HISS gives B2 N1 P1(100) surface in Pmn2$_{1}$ (4.3 Å slab) a VBM depth below vacuum of 6.85 eV. rVV10 predicts that a neutral native antimony interstitial in Cl6 In1 Sb1 in P312 (24-atom supercell, referenced to the pure elements) has a formation energy E$_{f}$ of 1.69 eV. As measured, Sb2Se3 (Pnma) has an electron affinity of 4.15 eV. r2SCAN meta-GGA gives the (010) face of antimony triselenide (Sb$_{2}$Se$_{3}$) in P2$_{1}$/m (4.0 Å slab) an electron affinity of 3.63 eV. HSE06 hybrid DFT predicts that O8 Pb5 Sn1 in P$\bar{1}$ (remark: doubtful: it includes the strain energy of another functional's geometry) has an excess enthalpy over a mechanical mixture of P21/c Sn$_{3}$O$_{4}$ and P21/c Pb$_{3}$O$_{4}$ of -103.9 meV/atom. rMS-RPBEl gives Al1 Mg2 Rh2 in P4/mbm an electronic density of states near the Fermi level (within about 0.2 eV) of 0.262 states/eV per atom. PET-OMAD-S (machine-learned potential) gives Mo3 Ti1 in Immm an atomic volume of 15.3 Å³ per atom. TM predicts that La2 Mg4 Pd1 Pt1 in Amm2 has a calculated electronic band gap of 0.00 eV. DFT (PBEsol) predicts that C2 Zr3(11$\bar{2}$0) surface in R$\bar{3}$m (6.6 Å slab) has an E$_{surf}$ of 2.76 J m⁻². HSE06 hybrid DFT predicts that Au1 Na1 Se2(010) surface in P2$_{1}$/c (8.4 Å slab) has an electron affinity of 4.42 eV. r2SCAN+D3(BJ)-ATM predicts that bismuth on the tin site in Mg1 N8 Sc6 Sn1 in P$\bar{4}$2m (site fraction 1/4) has a net spin magnetisation per cell of 1 μB and a largest atomic spin magnetic moment of 0.170 μB. r2SCAN+D4 gives As2 Ba1 Ca1(11$\bar{2}$0) surface in P$\bar{6}$m2 (7.1 Å slab) (remark: doubtful: the cells may differ in a second way, such as a distortion that only some of them made, so their differences needn't come from the stated change) a vacuum work function of 2.67 eV. Measurements on Co1 Ni3 (alloy, Fm-3m) find an ordered moment of 1.9 μB (for Co, neutron diffuse scattering). DFT (PBEsol) predicts that Co1 Ni3 in P4/mmm has an elastic constant C$_{12}$ of 89.32 GPa, an elastic constant C$_{13}$ of 178.6 GPa, an elastic constant C$_{33}$ of 333.6 GPa, an elastic constant C$_{44}$ of 157.8 GPa, a largest atomic spin magnetic moment of 1.688 μB and a Poisson's ratio from the Hill-averaged bulk and shear moduli of 0.284.